DFT results

orthorhombic ordered BaMgSe₀.₅S₁.₅ in Pmm2, ε_[001] = -1%, uniaxial by PET-OMat-S+D3(BJ) (machine-learned potential) → strain energy per atom 0.656 meV/atom, axial stress under uniaxial loading (tensile positive) -0.824 GPa
RaF2 in Fm-3m by PET-MAD-S 1.6+D3(BJ) (machine-learned potential) → volume per atom 22.3 A^3/atom [lab value: volume = 21.65 Å³/atom (diffraction)]
tetragonal ordered HgSi₀.₅Ge₀.₅P₂ in I4̄ by DFT-PBEsol → m_e* 0.06 m0
tetragonal NbZrGe₂Sb₂ in P4mm, under biaxial strain of -2% in the (001) plane by DFT-HSE06 → volume per atom 19.2 A^3/atom